Calculated properties

At the r2SCAN+D3(BJ)-ATM level, In₃AlP₃As [#38] (+2.4% (010) biaxial strain, out-of-plane dimension fixed) (remark: doubtful) shows a static dielectric constant of 12.7.
According to HSE06 hybrid DFT, MgGeAs2 [I-42d] has a calculated smallest direct gap of 1.497 eV.
At the r2SCAN meta-GGA level, V₂B₃ [#63] (+1% uniaxial deformation along [100]) shows a longest distance from V to its first shell of neighbours of 2.362 Å and a mean transverse strain of -0.172 %.
According to DFT (PBEsol), MgCdSc8Zr2 [I4/mmm] (-0.8% biaxial strain in the (110) plane) (remark: without LO-TO splitting) has a highest zone-center phonon of 264 cm-1.
According to TASK, As2SSe2 [R-3m] has a calculated smallest direct gap of 0.958 eV.
At the DFT (PBEsol) level, HfSiC₂ [#26] (-3.6% equibiaxial strain in (001)) shows a lowest optical phonon at the zone centre (negative if imaginary) of 64.52 cm⁻¹.
According to DFT (PBEsol), BaCu2Si [R-3m] has an elastic Debye temperature of 274.7 K.
At the r2SCAN meta-GGA level, InTaO4 [Cmmm] (+1% uniaxial strain along [100]) shows a calculated band gap of 2.93 eV.
At the DFT (PBEsol) level, ZrTiMoN₃ [#149] shows a calculated band gap of 0.00 eV.
According to r2SCAN meta-GGA, RbK₃Na₂As₂ [#156] (-1% uniaxial deformation along [11-20]) (remark: without LO-TO splitting) has a highest zone-center phonon of 166 cm-1.
According to HSE03, Ti2MoPd3Ge3 [Amm2] has a volume of 15.3 Å³/atom.
According to DFT-LDA, NaCaP [F-43m] has a bulk modulus of 43 GPa.
According to HSE06 hybrid DFT, KGaSe₂ [#140] has a calculated smallest direct gap of 3.297 eV.
At the r2SCAN+rVV10 level, KNaMg₂Si₄O₁₀F₂ [#12] shows a calculated band gap of 6.13 eV.
At the r2SCAN meta-GGA level, CrCuSe₄ [#10] (in the CrAuSe₄ lattice) (remark: doubtful: the gap is so narrow that the bands may be crossed or inverted) shows a calculated band gap of 0.04 eV.
According to GW (G0W0 from r2SCAN), ScZn₃InO₆ [#160] (pressurized to 4 GPa) has a calculated band gap of 3.18 eV.
At the DFT (PBEsol) level, YAlWO₆ [#149] shows a long-wavelength refractive index (mean over directions) of 2.134 and a birefringence (extraordinary less ordinary index) of -0.095.
At the BEEF-vdW level, Mg2La2Pd [I4/mmm] (+3% biaxial strain in the (001) plane) shows a lowest optical phonon at the zone centre (negative if imaginary) of 36.80 cm⁻¹.
At the r2SCAN+rVV10 level, Sr₂NiCuAs₂ [#187] (in the Sr₂NiCuP₂ lattice) shows a calculated band gap of 0.00 eV.
At the HSE06 hybrid DFT level, Zr6WPt [I4/mmm] (at 4.5 GPa) shows a density of states within about 0.2 eV of the Fermi level of 0.735 states/eV per atom.
At the HSE06 hybrid DFT level, Rb₂CsKAg₄S₄ [#12] shows a calculated band gap of 1.33 eV.
At the vdW-DF-C09 level, Ge₂TiNbO₆ [#146] shows a density of states within about 0.2 eV of the Fermi level of 0.459 states/eV per atom.
According to PET-OMAD-S (machine-learned potential), Y₂C [#63] has a volume of 22.6 Å³/atom. Experimentally, Y2C (R-3m) has a volume of 22.71 Å³/atom (diffraction).
At the PET-OMAD-S (machine-learned potential) level, In2AsSb [P3m1] shows a bulk modulus of 45 GPa.
At the PET-OMat-S (machine-learned potential) level, ordered SrSe₀.₂₅S₀.₇₅ [#65] shows a volume of 28.7 Å³/atom.
According to MS-PBEl, W₂Mo₂Si₇Ge [#107] has a formation energy of -0.32 eV/atom.
According to HSE06 hybrid DFT, CsAg₂ScP₂O₈ [#164] has a formation energy of -2.17 eV/atom.
According to MACE-MPA-0 (machine-learned potential), MgGaAsO [#29] has a volume of 17.4 Å³/atom.
At the GW (G0W0 from PBE) level, GaAl₂P₃ [#156] (+2% uniaxial deformation along [0001]) shows a calculated smallest direct gap of 2.887 eV.
At the HSE06 hybrid DFT level, Zr2Hf3Ir [R-3m] (on the lattice of Zr2Ti3Ir) shows a density of states within about 0.2 eV of the Fermi level of 0.584 states/eV per atom.
According to HISS, Ag₂SnSTe₂ [#36] has a hole mass (harmonic mean over directions) of 0.929 m_e.
According to r2SCAN meta-GGA, ScAgPdIn [#216] has a volume of 18.2 Å³/atom.